Relaxed structures from a DFT study of Rh on Ta's site in LiTaO3 (R3c)

They can include metastable forms and reference structures, such as a clean host or a free molecule. Learned potentials proposed many of the starting structures, and made any amorphous part.

A periodic cell (Li38O114RhTa37, charge -3, atomic moments summing to 1 μB), relaxed in r2SCAN with forces of up to 0.11 eV/Å left:
190
Lattice="7.706 10.3812 4.6005 12.8434 -1.483 -4.6005 -5.1374 11.8642 -4.6005" pbc="T T T"
Li 7.741 10.37 -8.998
O 8.46 8.864 -7.64
O 8.659 11.729 -7.574
O 6.119 10.566 -7.516
Li 5.269 8.928 -6.808
Li 10.207 8.968 -6.837
Li 7.675 13.234 -6.82
Rh 7.709 10.371 -6.274
Ta 10.267 5.933 -6.187
Ta 2.581 10.381 -6.186
Ta 10.272 14.823 -6.184
O 12.204 3.003 -5.23
O 9.268 4.6 -5.226
O 6.775 5.724 -5.232
O 11.919 5.713 -5.231
O 4.443 7.432 -5.201
O 9.639 7.437 -5.205
O 6.647 8.953 -5.163
O 11.872 9.043 -5.213
O 1.561 9.069 -5.228
O -0.927 10.177 -5.23
O 4.195 10.175 -5.199
O 9.38 10.15 -5.155
O 1.926 11.92 -5.234
O 12.199 11.902 -5.231
O 6.966 12.064 -5.157
O 4.142 13.524 -5.231
O 9.284 13.528 -5.201
O 11.929 14.622 -5.229
O 6.784 14.712 -5.201
O 9.645 16.369 -5.231
O 11.846 17.964 -5.23
Li 10.282 2.962 -4.554
Li 7.715 7.436 -4.618
Li 12.818 7.408 -4.552
Li 0 11.856 -4.565
Li 5.144 11.852 -4.604
Li 10.228 11.851 -4.623
Li 12.841 16.317 -4.559
Li 2.57 7.441 -4.541
Li 7.732 16.315 -4.541
Ta 10.292 -0.021 -3.859
Ta 12.876 4.448 -3.902
Ta 7.705 4.455 -3.887
Ta -0.018 8.868 -3.9
Ta 5.235 8.893 -3.93
Ta 10.23 8.983 -3.937
Ta 2.578 13.347 -3.893
Ta 7.648 13.277 -3.93
Ta 12.838 13.341 -3.887
Ta -2.579 13.358 -3.869
Ta 10.26 17.828 -3.898
Ta 15.434 17.788 -3.874
O 8.611 -0.197 -2.927
O 5.801 1.536 -2.932
O 10.914 1.548 -2.929
O 3.579 3.12 -2.932
O 8.702 3.136 -2.928
O 13.851 3.116 -2.925
O 11.202 4.246 -2.943
O 6.054 4.251 -2.935
O 3.212 5.955 -2.9
O 8.35 5.979 -2.923
O 13.5 5.974 -2.928
O 6.112 7.544 -2.854
O 0.987 7.566 -2.923
O 11.3 7.573 -2.922
O -1.658 8.687 -2.926
O 3.46 8.665 -2.92
O 8.63 8.677 -2.896
O 13.781 8.704 -2.911
O 0.64 10.423 -2.937
O 5.774 10.438 -2.899
O 10.952 10.433 -2.885
O 16.06 10.434 -2.923
O -1.556 12.026 -2.918
O 3.573 12.027 -2.926
O 8.716 12.031 -2.902
O 13.846 12.02 -2.932
O 0.932 13.142 -2.931
O 11.197 13.147 -2.92
O 16.326 13.151 -2.919
O -1.891 14.901 -2.932
O 3.222 14.877 -2.937
O 8.348 14.936 -2.921
O 13.482 14.869 -2.932
O 16.419 16.417 -2.935
O 0.997 16.452 -2.93
O 6.121 16.495 -2.9
O 11.274 16.484 -2.939
O 3.483 17.581 -2.934
O 8.629 17.621 -2.922
O 13.764 17.586 -2.913
O 10.933 19.34 -2.928
O 6.045 13.192 -2.838
Li 7.721 1.49 -2.271
Li 0.011 5.926 -2.26
Li 15.41 5.942 -2.258
Li 10.28 5.952 -2.297
Li 2.581 10.366 -2.297
Li 7.708 10.382 -2.322
Li 12.853 10.384 -2.255
Li 0.002 14.819 -2.266
Li 10.257 14.834 -2.295
Li 15.396 14.827 -2.264
Li 7.699 19.279 -2.258
Li 5.13 5.921 -2.249
Li 5.13 14.849 -2.244
Ta 0.013 2.956 -1.579
Ta 5.142 2.961 -1.585
Ta 10.304 2.986 -1.587
Ta 7.698 7.417 -1.587
Ta 12.795 7.423 -1.618
Ta 17.992 7.42 -1.578
Ta 2.599 7.459 -1.613
Ta 0.001 11.844 -1.595
Ta 5.147 11.875 -1.588
Ta 10.271 11.862 -1.592
Ta 15.422 11.867 -1.577
Ta 2.563 16.308 -1.585
Ta 7.731 16.269 -1.613
Ta 12.825 16.334 -1.591
Ta 5.126 20.753 -1.579
O 1.678 2.772 -0.657
O 1.899 17.82 -0.658
O 4.137 19.39 -0.682
O 1.941 0.048 -0.636
O 4.165 1.634 -0.647
O 6.795 2.771 -0.631
O 4.498 4.502 -0.632
O 9.62 4.513 -0.637
O 1.559 6.097 -0.633
O 6.716 6.079 -0.602
O 11.845 6.085 -0.618
O 4.216 7.206 -0.61
O 9.353 7.213 -0.618
O 14.487 7.206 -0.636
O 1.911 8.948 -0.611
O 7.057 8.946 -0.612
O 12.203 8.951 -0.619
O 17.337 8.955 -0.631
O 4.133 10.543 -0.618
O 9.275 10.539 -0.617
O 14.408 10.542 -0.629
O 19.553 10.544 -0.625
O 1.657 11.661 -0.63
O 6.787 11.661 -0.61
O 11.926 11.671 -0.613
O 17.058 11.675 -0.632
O 4.472 13.388 -0.596
O 9.627 13.395 -0.621
O 14.757 13.396 -0.628
O 1.568 14.973 -0.631
O 6.702 14.995 -0.609
O 11.835 14.981 -0.634
O 4.217 16.095 -0.63
O 9.362 16.121 -0.607
O 7.07 17.853 -0.633
O 1.646 20.542 -0.631
Li 7.714 4.448 0.035
Li 2.58 4.463 0.021
Li 5.133 8.901 0.031
Li 10.278 8.896 0.031
Li 15.402 8.904 0.024
Li 2.562 13.342 0.042
Li 7.71 13.351 0.034
Li 12.841 13.354 0.03
Li 5.147 17.773 0.016
Ta 5.143 5.93 0.72
Ta 10.272 5.937 0.71
Ta 2.575 10.383 0.711
Ta 7.707 10.381 0.714
Ta 12.839 10.386 0.719
Ta 5.137 14.821 0.723
Ta 10.279 14.829 0.71
O 3.495 5.739 1.676
O 5.789 7.464 1.674
O 10.923 7.475 1.654
O 3.579 9.06 1.669
O 8.705 9.055 1.672
O 13.838 9.06 1.674
O 6.058 10.182 1.677
O 11.194 10.179 1.67
O 8.359 11.908 1.675
O 6.14 13.497 1.677
O 8.623 14.616 1.662
O 5.794 16.346 1.676
Li 7.709 7.4 2.343
Li 10.286 11.863 2.347
Li 5.136 11.868 2.353

A periodic cell (Li38O114RhTa37, charge -1, atomic moments summing to 1 μB), relaxed in r2SCAN:
190
Lattice="7.706 10.3812 4.6005 12.8434 -1.483 -4.6005 -5.1374 11.8642 -4.6005" pbc="T T T"
Li 7.713 10.384 -9.084
O 8.34 8.934 -7.504
O 6.142 10.555 -7.503
O 8.646 11.663 -7.507
Li 5.203 8.916 -6.84
Li 10.228 8.936 -6.847
Li 7.697 13.289 -6.845
Rh 7.71 10.385 -6.255
Ta 10.276 5.933 -6.181
Ta 2.573 10.376 -6.179
Ta 10.274 14.828 -6.18
O 12.204 3.013 -5.228
O 9.273 4.605 -5.226
O 6.784 5.725 -5.229
O 11.925 5.724 -5.228
O 9.632 7.45 -5.216
O 4.495 7.456 -5.225
O 1.563 9.056 -5.227
O 6.7 9.06 -5.18
O 11.838 9.064 -5.227
O -0.922 10.172 -5.228
O 4.203 10.18 -5.21
O 9.343 10.176 -5.193
O 1.922 11.914 -5.229
O 7.063 11.904 -5.187
O 12.201 11.911 -5.231
O 4.137 13.508 -5.228
O 9.285 13.515 -5.213
O 6.781 14.62 -5.227
O 11.928 14.625 -5.227
O 9.633 16.365 -5.229
O 11.842 17.959 -5.225
Li 10.279 2.965 -4.567
Li 2.58 7.422 -4.563
Li 7.712 7.444 -4.613
Li 12.832 7.42 -4.566
Li 5.159 11.84 -4.603
Li 0 11.86 -4.567
Li 10.247 11.856 -4.612
Li 7.709 16.298 -4.566
Li 12.844 16.313 -4.565
Ta 10.281 -0.008 -3.869
Ta 12.86 4.448 -3.89
Ta 7.706 4.454 -3.884
Ta -0.008 8.884 -3.889
Ta 5.205 8.904 -3.916
Ta 10.238 8.939 -3.909
Ta -2.577 13.348 -3.868
Ta 2.573 13.344 -3.884
Ta 7.682 13.289 -3.914
Ta 12.839 13.343 -3.884
Ta 10.269 17.807 -3.887
Ta 15.415 17.803 -3.867
O 8.623 -0.206 -2.924
O 5.785 1.53 -2.924
O 10.919 1.534 -2.927
O 3.573 3.123 -2.922
O 8.708 3.126 -2.928
O 13.847 3.12 -2.923
O 6.059 4.242 -2.927
O 11.203 4.243 -2.93
O 3.216 5.971 -2.922
O 8.355 5.976 -2.92
O 13.489 5.982 -2.928
O 1.002 7.573 -2.926
O 6.143 7.557 -2.91
O 11.277 7.591 -2.93
O -1.654 8.696 -2.925
O 3.502 8.679 -2.93
O 8.627 8.69 -2.904
O 13.767 8.697 -2.923
O 0.643 10.423 -2.93
O 5.776 10.428 -2.898
O 10.928 10.437 -2.918
O 16.057 10.43 -2.923
O -1.561 12.024 -2.927
O 3.566 12.023 -2.918
O 8.71 12.022 -2.907
O 13.847 12.024 -2.924
O 0.923 13.142 -2.929
O 6.044 13.144 -2.914
O 11.197 13.144 -2.921
O 16.333 13.143 -2.921
O -1.914 14.886 -2.927
O 3.213 14.878 -2.927
O 8.335 14.869 -2.932
O 13.488 14.875 -2.929
O 1.002 16.471 -2.92
O 6.133 16.473 -2.922
O 11.273 16.474 -2.928
O 16.416 16.465 -2.924
O 3.489 17.59 -2.922
O 8.626 17.59 -2.927
O 13.76 17.584 -2.927
O 10.927 19.329 -2.923
Li 7.707 1.482 -2.268
Li 0.006 5.931 -2.266
Li 5.138 5.928 -2.264
Li 10.281 5.942 -2.281
Li 15.409 5.935 -2.265
Li 2.578 10.366 -2.283
Li 7.703 10.379 -2.289
Li 12.843 10.382 -2.266
Li 0.002 14.827 -2.267
Li 5.134 14.828 -2.265
Li 10.259 14.826 -2.282
Li 15.409 14.828 -2.267
Li 7.704 19.273 -2.265
Ta 0 2.96 -1.58
Ta 5.138 2.96 -1.579
Ta 10.278 2.97 -1.587
Ta 2.592 7.438 -1.604
Ta 7.702 7.411 -1.584
Ta 12.819 7.42 -1.599
Ta 17.987 7.414 -1.579
Ta 0.003 11.857 -1.588
Ta 5.138 11.865 -1.584
Ta 10.277 11.86 -1.585
Ta 15.417 11.864 -1.578
Ta 2.566 16.314 -1.578
Ta 7.715 16.283 -1.601
Ta 12.837 16.311 -1.585
Ta 5.135 20.765 -1.579
O 1.926 0.049 -0.621
O 4.141 1.64 -0.623
O 1.649 2.759 -0.619
O 6.789 2.762 -0.626
O 4.497 4.498 -0.625
O 9.629 4.498 -0.627
O 1.572 6.104 -0.628
O 6.708 6.085 -0.614
O 11.839 6.088 -0.625
O 4.224 7.209 -0.619
O 9.354 7.206 -0.621
O 14.481 7.208 -0.628
O 7.063 8.943 -0.617
O 17.342 8.945 -0.616
O 1.925 8.951 -0.625
O 12.196 8.95 -0.622
O 4.134 10.544 -0.617
O 9.275 10.541 -0.616
O 14.41 10.541 -0.622
O 19.55 10.539 -0.618
O 1.65 11.659 -0.625
O 6.784 11.659 -0.616
O 11.926 11.66 -0.62
O 17.062 11.66 -0.622
O 4.488 13.396 -0.617
O 9.633 13.393 -0.623
O 14.766 13.395 -0.625
O 1.569 14.986 -0.624
O 6.703 14.984 -0.619
O 11.842 14.983 -0.625
O 4.217 16.105 -0.624
O 9.359 16.104 -0.626
O 1.923 17.842 -0.624
O 7.07 17.833 -0.629
O 4.134 19.442 -0.615
O 1.65 20.557 -0.618
Li 7.708 4.445 0.037
Li 2.573 4.455 0.028
Li 5.139 8.9 0.032
Li 10.273 8.895 0.033
Li 15.409 8.896 0.031
Li 2.568 13.346 0.036
Li 7.71 13.344 0.033
Li 12.846 13.345 0.035
Li 5.141 17.79 0.029
Ta 5.137 5.932 0.72
Ta 10.273 5.933 0.717
Ta 2.57 10.38 0.717
Ta 7.706 10.38 0.717
Ta 12.842 10.379 0.72
Ta 5.138 14.828 0.719
Ta 10.274 14.827 0.716
O 3.491 5.731 1.676
O 5.786 7.464 1.68
O 10.917 7.464 1.676
O 3.574 9.059 1.679
O 8.707 9.056 1.68
O 13.843 9.056 1.676
O 6.059 10.177 1.679
O 11.194 10.177 1.679
O 8.354 11.91 1.678
O 6.139 13.503 1.681
O 8.626 14.62 1.675
O 5.786 16.359 1.674
Li 7.707 7.411 2.342
Li 5.135 11.863 2.341
Li 10.277 11.864 2.34

A periodic cell (Li38O114RhTa37, charge +1, atomic moments summing to 2.8 μB), relaxed in r2SCAN with forces of up to 0.13 eV/Å left:
190
Lattice="7.706 10.3812 4.6005 12.8434 -1.483 -4.6005 -5.1374 11.8642 -4.6005" pbc="T T T"
Li 7.706 10.38 -9.156
O 8.34 8.959 -7.485
O 6.155 10.542 -7.484
O 8.617 11.642 -7.485
Li 5.133 8.902 -6.881
Li 10.268 8.889 -6.887
Li 7.712 13.345 -6.881
Ta 10.275 5.928 -6.185
Ta 2.565 10.379 -6.184
Rh 7.705 10.379 -6.232
Ta 10.274 14.831 -6.184
O 12.196 3.015 -5.221
O 9.273 4.613 -5.216
O 6.792 5.721 -5.219
O 11.919 5.73 -5.218
O 4.528 7.481 -5.229
O 9.629 7.484 -5.241
O 1.571 9.057 -5.217
O 6.772 9.092 -5.245
O 11.807 9.079 -5.226
O -0.919 10.176 -5.22
O 4.233 10.166 -5.239
O 9.286 10.219 -5.245
O 7.054 11.834 -5.246
O 1.927 11.908 -5.219
O 12.199 11.921 -5.22
O 4.126 13.502 -5.218
O 9.254 13.494 -5.239
O 6.782 14.584 -5.228
O 11.916 14.622 -5.217
O 9.627 16.356 -5.219
O 11.841 17.952 -5.219
Li 10.273 2.965 -4.567
Li 2.575 7.41 -4.572
Li 7.731 7.398 -4.579
Li 12.842 7.421 -4.571
Li 5.111 11.849 -4.576
Li 0 11.863 -4.566
Li 10.277 11.896 -4.571
Li 7.699 16.306 -4.571
Li 12.843 16.31 -4.567
Ta 10.275 -0.001 -3.876
Ta 7.703 4.444 -3.877
Ta 12.832 4.447 -3.876
Ta 0.002 8.904 -3.876
Ta 5.103 8.904 -3.868
Ta 10.283 8.864 -3.868
Ta -2.572 13.343 -3.876
Ta 2.563 13.348 -3.877
Ta 12.845 13.347 -3.877
Ta 7.725 13.37 -3.868
Ta 10.277 17.787 -3.875
Ta 15.407 17.797 -3.876
O 8.628 -0.211 -2.919
O 5.772 1.528 -2.92
O 10.927 1.52 -2.912
O 3.566 3.126 -2.916
O 8.71 3.118 -2.919
O 13.84 3.129 -2.92
O 6.057 4.238 -2.917
O 11.19 4.236 -2.916
O 3.21 5.987 -2.928
O 8.35 5.978 -2.924
O 13.479 5.98 -2.919
O 1.005 7.58 -2.917
O 6.145 7.586 -2.945
O 11.261 7.565 -2.914
O -1.645 8.692 -2.923
O 3.486 8.708 -2.916
O 8.61 8.697 -2.946
O 13.757 8.686 -2.927
O 0.639 10.435 -2.916
O 5.792 10.439 -2.947
O 10.903 10.43 -2.949
O 16.056 10.426 -2.918
O -1.582 12.02 -2.91
O 3.568 12.024 -2.921
O 8.71 12.009 -2.945
O 13.847 12.026 -2.916
O 0.911 13.141 -2.921
O 6.062 13.128 -2.947
O 11.195 13.141 -2.923
O 16.338 13.135 -2.919
O -1.932 14.877 -2.919
O 3.208 14.879 -2.918
O 8.363 14.87 -2.917
O 13.491 14.884 -2.922
O 1.002 16.48 -2.917
O 6.145 16.47 -2.925
O 11.283 16.473 -2.914
O 16.415 16.478 -2.917
O 3.49 17.592 -2.918
O 8.628 17.583 -2.919
O 13.766 17.602 -2.911
O 10.917 19.322 -2.923
Li 7.698 1.477 -2.265
Li -0.002 5.931 -2.264
Li 5.135 5.934 -2.273
Li 10.267 5.918 -2.255
Li 15.409 5.93 -2.264
Li 2.559 10.389 -2.255
Li 7.704 10.379 -2.281
Li 12.837 10.377 -2.273
Li -0.003 14.835 -2.264
Li 5.138 14.826 -2.273
Li 10.285 14.829 -2.255
Li 15.417 14.826 -2.265
Li 7.704 19.276 -2.264
Ta -0.007 2.963 -1.578
Ta 5.132 2.965 -1.576
Ta 10.262 2.958 -1.58
Ta 2.557 7.401 -1.567
Ta 7.701 7.415 -1.584
Ta 12.858 7.409 -1.567
Ta 17.983 7.409 -1.578
Ta -0.001 11.875 -1.579
Ta 5.14 11.864 -1.583
Ta 10.273 11.857 -1.583
Ta 15.412 11.858 -1.576
Ta 2.57 16.314 -1.576
Ta 7.7 16.326 -1.567
Ta 12.853 16.303 -1.579
Ta 5.138 20.765 -1.578
O 1.918 0.049 -0.616
O 4.127 1.643 -0.608
O 1.631 2.752 -0.602
O 6.779 2.757 -0.619
O 4.491 4.497 -0.619
O 9.635 4.49 -0.616
O 1.565 6.088 -0.615
O 6.697 6.096 -0.629
O 11.84 6.093 -0.618
O 4.214 7.211 -0.624
O 9.349 7.206 -0.627
O 14.493 7.209 -0.616
O 1.926 8.945 -0.621
O 7.061 8.947 -0.627
O 12.197 8.943 -0.625
O 17.35 8.936 -0.603
O 4.135 10.545 -0.626
O 9.27 10.539 -0.625
O 14.41 10.538 -0.616
O 19.547 10.535 -0.614
O 11.921 11.649 -0.631
O 1.639 11.656 -0.615
O 6.786 11.657 -0.626
O 17.061 11.65 -0.609
O 4.5 13.398 -0.631
O 9.634 13.392 -0.628
O 14.772 13.391 -0.62
O 1.566 14.995 -0.617
O 6.706 14.989 -0.622
O 11.844 14.996 -0.614
O 4.217 16.108 -0.618
O 9.351 16.105 -0.62
O 1.929 17.849 -0.61
O 7.059 17.846 -0.617
O 4.136 19.455 -0.601
O 1.651 20.559 -0.615
Li 2.564 4.442 0.038
Li 7.703 4.449 0.035
Li 5.137 8.899 0.035
Li 10.272 8.894 0.035
Li 15.418 8.896 0.038
Li 2.571 13.346 0.036
Li 7.708 13.344 0.035
Li 12.842 13.342 0.035
Li 5.134 17.8 0.038
Ta 5.134 5.932 0.72
Ta 10.272 5.932 0.725
Ta 2.568 10.378 0.724
Ta 7.704 10.379 0.722
Ta 12.839 10.377 0.721
Ta 5.137 14.828 0.72
Ta 10.27 14.828 0.724
O 3.486 5.723 1.681
O 5.781 7.462 1.68
O 10.915 7.46 1.683
O 3.569 9.061 1.686
O 8.71 9.06 1.68
O 13.846 9.057 1.682
O 6.057 10.171 1.678
O 11.193 10.175 1.681
O 8.346 11.913 1.677
O 6.138 13.506 1.682
O 8.628 14.622 1.684
O 5.78 16.363 1.68
Li 7.707 7.417 2.337
Li 5.137 11.857 2.337
Li 10.267 11.863 2.337

A periodic cell (Li38O114RhTa37, charge +3, atomic moments summing to 0.9 μB), relaxed in r2SCAN:
190
Lattice="7.706 10.3812 4.6005 12.8434 -1.483 -4.6005 -5.1374 11.8642 -4.6005" pbc="T T T"
O 8.342 8.968 -7.488
O 6.173 10.525 -7.472
O 8.6 11.643 -7.492
Li 5.076 8.873 -6.903
Li 10.301 8.851 -6.922
Li 7.734 13.38 -6.893
Rh 7.689 10.378 -6.307
Ta 10.288 5.928 -6.19
Ta 2.566 10.367 -6.183
Ta 10.268 14.835 -6.183
O 9.624 7.516 -5.266
O 6.803 9.091 -5.256
O 4.269 10.157 -5.262
O 9.23 10.242 -5.281
O 7.041 11.79 -5.271
O 9.236 13.483 -5.254
O 12.189 3.019 -5.215
O 9.27 4.635 -5.21
O 6.797 5.717 -5.21
O 11.915 5.743 -5.202
O 4.546 7.491 -5.225
O 1.584 9.052 -5.203
O 11.788 9.087 -5.224
O -0.911 10.177 -5.216
O 1.945 11.898 -5.213
O 12.195 11.927 -5.21
O 4.124 13.496 -5.204
O 6.785 14.574 -5.222
O 11.909 14.618 -5.212
O 9.618 16.349 -5.206
O 11.839 17.946 -5.211
Li 10.274 3.012 -4.58
Li 2.564 7.391 -4.566
Li 7.748 7.37 -4.557
Li 12.872 7.415 -4.571
Li 0.029 11.848 -4.582
Li 7.69 16.335 -4.57
Li 12.822 16.299 -4.573
Li 5.08 11.844 -4.521
Li 10.29 11.936 -4.529
Ta 10.233 0.055 -3.942
Ta 7.713 4.444 -3.871
Ta 12.828 4.448 -3.865
Ta 10.318 8.833 -3.856
Ta 0.011 8.91 -3.865
Ta 2.56 13.34 -3.871
Ta -2.535 13.351 -3.911
Ta 7.727 13.412 -3.858
Ta 12.839 13.363 -3.878
Ta 10.278 17.772 -3.863
Ta 15.391 17.757 -3.907
Ta 5.081 8.902 -3.85
O 6.148 7.592 -2.952
O 8.598 8.709 -2.992
O 5.792 10.442 -2.954
O 10.893 10.425 -2.961
O 8.705 11.992 -2.992
O 6.069 13.122 -2.951
O 8.646 -0.226 -2.918
O 5.768 1.529 -2.919
O 10.948 1.476 -2.869
O 3.566 3.124 -2.909
O 8.726 3.104 -2.924
O 13.844 3.132 -2.917
O 6.065 4.236 -2.902
O 11.189 4.215 -2.908
O 3.208 5.995 -2.926
O 8.355 5.983 -2.928
O 13.474 5.981 -2.91
O 11.243 7.539 -2.9
O 1.008 7.583 -2.908
O -1.642 8.688 -2.922
O 3.48 8.723 -2.904
O 13.744 8.677 -2.927
O 0.626 10.443 -2.905
O 16.054 10.425 -2.907
O -1.625 12.02 -2.874
O 3.568 12.02 -2.918
O 13.844 12.029 -2.905
O 0.894 13.134 -2.923
O 11.191 13.141 -2.924
O 16.336 13.134 -2.915
O -1.944 14.875 -2.917
O 3.203 14.875 -2.905
O 8.384 14.863 -2.897
O 13.494 14.893 -2.919
O 1.007 16.483 -2.919
O 6.155 16.465 -2.926
O 11.289 16.47 -2.901
O 16.417 16.49 -2.914
O 3.492 17.591 -2.911
O 8.627 17.577 -2.909
O 13.772 17.617 -2.895
O 10.909 19.317 -2.917
Li 7.694 1.469 -2.258
Li 0 5.931 -2.265
Li 5.134 5.939 -2.273
Li 15.409 5.927 -2.263
Li 7.702 10.382 -2.286
Li 12.829 10.369 -2.275
Li -0.006 14.844 -2.265
Li 5.143 14.824 -2.271
Li 15.422 14.83 -2.258
Li 7.705 19.279 -2.266
Li 10.262 5.898 -2.227
Li 2.549 10.398 -2.23
Li 10.299 14.83 -2.226
Ta -0.009 2.974 -1.58
Ta 5.144 2.978 -1.584
Ta 10.251 2.954 -1.565
Ta 2.551 7.394 -1.553
Ta 7.697 7.417 -1.582
Ta 17.979 7.396 -1.579
Ta 0 11.89 -1.569
Ta 5.143 11.864 -1.573
Ta 10.274 11.853 -1.582
Ta 15.376 11.866 -1.597
Ta 2.577 16.299 -1.586
Ta 12.863 16.3 -1.568
Ta 5.148 20.766 -1.577
Ta 12.875 7.406 -1.549
Ta 7.693 16.341 -1.549
O 1.921 0.05 -0.615
O 4.132 1.631 -0.593
O 6.778 2.746 -0.616
O 1.623 2.752 -0.59
O 4.489 4.491 -0.609
O 9.637 4.482 -0.606
O 1.556 6.084 -0.608
O 6.691 6.105 -0.634
O 11.837 6.093 -0.615
O 4.213 7.209 -0.616
O 9.348 7.203 -0.631
O 14.502 7.204 -0.605
O 1.93 8.946 -0.614
O 12.201 8.941 -0.618
O 17.36 8.931 -0.589
O 7.065 8.951 -0.635
O 9.265 10.539 -0.633
O 14.419 10.539 -0.61
O 19.558 10.525 -0.595
O 4.129 10.55 -0.617
O 11.918 11.638 -0.638
O 1.627 11.655 -0.602
O 6.788 11.657 -0.627
O 17.072 11.673 -0.599
O 4.506 13.403 -0.629
O 9.636 13.389 -0.629
O 14.777 13.394 -0.613
O 1.559 14.999 -0.614
O 6.704 14.993 -0.611
O 11.844 15.003 -0.604
O 4.212 16.114 -0.608
O 9.348 16.102 -0.611
O 1.917 17.853 -0.602
O 7.055 17.855 -0.607
O 4.134 19.467 -0.59
O 1.649 20.573 -0.594
Li 2.555 4.445 0.044
Li 7.698 4.452 0.035
Li 5.141 8.903 0.032
Li 10.268 8.896 0.034
Li 15.421 8.883 0.044
Li 2.574 13.349 0.029
Li 7.71 13.34 0.035
Li 12.838 13.338 0.036
Li 5.137 17.811 0.04
Ta 5.13 5.93 0.725
Ta 10.278 5.933 0.731
Ta 2.566 10.375 0.733
Ta 7.705 10.378 0.724
Ta 12.842 10.375 0.723
Ta 5.136 14.828 0.722
Ta 10.271 14.83 0.73
O 3.484 5.719 1.689
O 5.784 7.458 1.693
O 10.917 7.459 1.693
O 3.567 9.06 1.701
O 8.716 9.062 1.681
O 13.858 9.058 1.691
O 6.059 10.161 1.682
O 11.2 10.173 1.686
O 8.339 11.912 1.685
O 6.132 13.507 1.696
O 8.628 14.619 1.695
O 5.776 16.37 1.689
Li 7.718 7.42 2.303
Li 5.138 11.846 2.287
Li 10.261 11.858 2.304
Li 7.724 10.377 4.526

A periodic cell (Li16O48RhTa15, charge +4), relaxed in HSE06 with forces of up to 0.13 eV/Å left:
80
Lattice="5.1374 -8.8982 0 -5.1374 -8.8982 0 -5.1374 -2.9661 -9.201" pbc="T T T"
Li -2.664 -16.346 -9.194
Li -7.677 -16.245 -9.184
Li -5.104 -11.931 -9.181
Ta -5.142 -14.838 -8.506
Ta -7.683 -10.38 -8.506
Ta -2.611 -10.363 -8.517
Ta -5.169 -6.007 -8.541
O -4.089 -16.1 -7.527
O -6.764 -15.11 -7.534
O -4.568 -13.287 -7.531
O -6.767 -11.695 -7.457
O -4.201 -10.626 -7.517
O -7.101 -8.847 -7.527
O -4.114 -7.217 -7.521
O -4.228 -19.553 -7.417
O -1.589 -14.987 -7.434
O -1.507 -11.689 -7.422
O -1.922 -8.923 -7.445
O -4.551 -4.357 -7.413
Li -5.11 -17.726 -6.931
Li -7.645 -13.423 -6.936
Li -2.67 -13.376 -6.926
Li -5.144 -8.909 -6.833
Rh -0.008 -11.888 -6.266
Ta -2.561 -16.326 -6.181
Ta -5.15 -11.863 -6.181
Ta -2.573 -7.439 -6.187
O -0.902 -13.093 -5.257
O -0.612 -10.49 -5.284
O -3.181 -5.831 -5.264
O -3.654 -3.143 -5.254
O -3.631 -17.641 -5.249
O -3.166 -14.772 -5.201
O -6.176 -13.16 -5.191
O -3.475 -12.127 -5.242
O -5.746 -10.34 -5.218
O -3.592 -8.702 -5.209
O -6.09 -7.658 -5.204
O -0.935 -7.673 -5.198
Li -5.137 -14.84 -4.698
Li -2.539 -19.206 -4.561
Li -2.66 -10.4 -4.57
Li -5.087 -6.015 -4.571
Ta -5.144 -8.906 -3.869
Ta -2.665 -13.371 -3.838
Ta 0.022 -8.823 -3.839
Ta -2.514 -4.527 -3.837
O 0.909 -13.559 -2.981
O -1.924 -11.815 -2.985
O 1.002 -10.225 -2.972
O -1.644 -18.038 -2.916
O -1.576 -14.648 -2.928
O -4.242 -13.548 -2.859
O -4.118 -10.207 -2.914
O -1.623 -9.128 -2.941
O -4.526 -7.361 -2.921
O 0.661 -7.359 -2.863
O -1.572 -5.802 -2.857
O -1.956 -2.937 -2.939
Li -2.521 -16.354 -2.343
Li -0.008 -11.867 -2.314
Li -5.146 -11.814 -2.35
Li -2.629 -7.463 -2.317
Ta -0.027 -14.83 -1.594
Ta -2.555 -10.386 -1.593
Ta 2.564 -10.41 -1.592
Ta -0.003 -5.957 -1.527
O -1.002 -16.14 -0.583
O -0.629 -13.3 -0.641
O -3.59 -11.657 -0.592
O 1.559 -11.699 -0.632
O -0.931 -10.607 -0.636
O -3.185 -8.854 -0.608
O 1.968 -8.862 -0.601
O -0.983 -7.263 -0.552
O -3.534 -6.182 -0.591
O 1.633 -6.118 -0.551
O -0.675 -4.421 -0.57
O -0.941 -1.697 -0.587
Li -5.133 -8.906 -0.189
